Calculated properties

compound, space group, system, functional, result, experiment
SrCa(CO3)2, Pmc21, -, HSE06, theoretical min. direct gap 6.85 eV, -
FeNbTe3, P21/m, -, HSE06, theoretical min. direct gap 0.46 eV, -
Cu3AsS4, Pmn21, -, HSE06, theoretical min. direct gap 1.29 eV; crystallographic density Dx 4.43 g/cm³; decomposition energy ΔEd (compound minus competing phases) -34 meV atom⁻¹, "smallest direct gap = 1.44 eV (optical and photocurrent spectra), density = 4.463 g/cm³ (enargite, 299 K)"
BaCuSb, P63/mmc, -, HSE06, theoretical min. direct gap 0.63 eV, -
ordered ZnTe0.5Se0.5, P-4m2, -, HSEsol, theoretical min. direct gap 1.88 eV; theoretical energy gap including spin-orbit interaction 1.62 eV; crystallographic density Dx 5.59 g/cm³; decomposition energy ΔEd (compound minus competing phases) 25 meV atom⁻¹, "ZnTe0.5Se0.5 (alloy, F-43m): band gap = 2.3 eV"
BiGaO3, Pcca, -, HSE06, theoretical min. direct gap 3.17 eV; theoretical energy gap including spin-orbit interaction 2.91 eV, -
CaIn2Cl4, Pbam, -, HSE06, theoretical min. direct gap 2.98 eV, -
BaRu2O6, P-31m, -, r²SCAN, theoretical min. direct gap 0.99 eV, -
LiPbCl3, Pnma, -, HSE06, theoretical min. direct gap 4.78 eV; theoretical energy gap including spin-orbit interaction 4.11 eV, -
ordered TeBrCl, P1, -, HSE06, theoretical min. direct gap 2.04 eV, -
Na3InCl6, P-31c, -, HSE06, theoretical min. direct gap 5.41 eV; theoretical energy gap including spin-orbit interaction 5.36 eV, -
breyite (CaSiO3), P-1, -, HSE06, theoretical min. direct gap 6.65 eV, -
RbNaZn3O4, Cm, -, HSE06, theoretical min. direct gap 2.93 eV, -
InTeS, P2_1/c, -, HSE06, theoretical min. direct gap 1.66 eV, -
Na3BeAlSi2O8, P21212, -, HSE06, theoretical min. direct gap 6.22 eV, -
Zn3TeSe2, Cc, -, HSEsol, theoretical min. direct gap 2.17 eV; theoretical energy gap including spin-orbit interaction 1.98 eV; crystallographic density Dx 5.53 g/cm³; decomposition energy ΔEd (compound minus competing phases) 14 meV atom⁻¹, -
Sb2TeSe2, R-3m, -, HSE06, theoretical min. direct gap 0.76 eV, -
thortveitite (Sc2Si2O7), C2/m, no spin, r²SCAN, theoretical min. direct gap 5.13 eV, -
CuZn2AlTe4, I-42m, -, HSE06, theoretical min. direct gap 2.19 eV, -
SnI2Br2, C2/c, -, HSE06, theoretical min. direct gap 3.04 eV; theoretical energy gap including spin-orbit interaction 2.79 eV, -
Ca3Al3N5, P-1, -, r²SCAN, theoretical min. direct gap 3.31 eV, -
Ca8As5Br, I-4, -, HSE06, theoretical min. direct gap 2.12 eV, -
CuNbF6, R-3, -, HSE06, theoretical min. direct gap 1.93 eV, -
Te2O5, P2_1, -, HSE06, theoretical min. direct gap 3.37 eV, -